First-principles data

| Formula | Symmetry | experiment | Method | Result |
|---|---|---|---|---|
| Mn4Se3S | Pm-3m | - | hybrid DFT (HSE06) | theoretical smallest direct gap 2.98 eV |
| TiNF | Imma, no. 74 | - | hybrid DFT (HSE06) | theoretical VBM–CBM gap 2.3 eV |
| CaTh3As4 | Pm-3m | - | DFT (PBEsol) | phonon-limited resistivity along the most conductive direction at 300 K 17.67 micro-ohm cm; resistivity anisotropy ρ_max/ρ_min 1.00; phonon-limited electrical resistivity at 77 K from the Ziman formula 3.06 micro-ohm cm; phonon-limited (1/ρ)(dρ/dT) at T = 300 K 0.35 % per K; Drude scattering time τ at 300 K 17.4 fs; PBEsol plasma energy 3.99 eV |
| Mn2Fe2N | P4/mmm, no. 123 | - | DFT (PBE) | theoretical VBM–CBM gap 0.0 eV |
| delafossite CuRhO2 | R-3m, no. 166 | band gap = 1.9 eV (3-layer polytype, powder, absorption edge in diffuse reflectance) | an optimally tuned hybrid with spin-orbit coupling | theoretical VBM–CBM gap 2.3 eV |
| Hg3AsBr3 | P-3m1, no. 164 | - | HSE06+D3 | theoretical VBM–CBM gap 1.6 eV |
| dolomite-type MgSn(BO3)2 | - | volume = 9.55 Å³/atom (diffraction) | DFT (r2SCAN) | volume per atom 10 Å^3/atom |
| Li3NbS4 | Pm-3m, no. 221 | - | r²SCAN+rVV10 | total magnetic moment per atom 0.0 μB/atom |
| WTe2O7 | Pmn2_1, no. 31 | - | r²SCAN+D4 | volume per atom 16 Å^3/atom |
| SrCl2 | P4/nmm, no. 129 | SrCl2 (Fm-3m): formation enthalpy = -828.4 kJ/mol (298 K) | hybrid DFT (HSE06) | enthalpy of formation -2.6 eV per atom |
| Th3Pt5H | P-62m | - | DFT (PBEsol) | volumetric mass density 16.15 g/cm^3; density of states at the Fermi level 0.57 per eV per atom |
| wurtzite-derived Mg2SbN3 | - | - | a calculation of effective masses (r²SCAN on HSE06's structure, without spin-orbit coupling) | average effective mass of holes 1.08 m0; DOS effective mass of electrons m_de 0.24 m0; smallest principal value of the conduction-band effective mass tensor 0.21 m0; maximum directional electron effective mass 0.28 m0; vertical energy gap from the conduction band edge to the next band up 2.49 eV; hole DOS mass 2.12 m0 |
| CaP | Fm-3m, no. 225 | - | DFT (PBE) | volume per atom 25 Å^3/atom |
| SnSe | Pmn21 | SnSe (orthorhombic, Pnma): hole mass = 0.15 m_e (density-of-states) | DFT (r2SCAN) | DOS effective mass of electrons m_de 0.55 m0; smallest principal value of the conduction-band effective mass tensor 0.25 m0; maximum directional electron effective mass 0.35 m0; vertical energy gap from the conduction band edge to the next band up 0.50 eV; hole DOS mass 1.57 m0; smallest principal effective mass of holes 0.39 m0 |
| Sn3O4 | P21/c | - | hybrid DFT (HSE06) | volume per atom 17 Å^3/atom |
| KIrAs | P4/nmm, no. 129 | - | DFT (PBEsol) | intrinsic resistivity at 300 K 56 micro-ohm cm |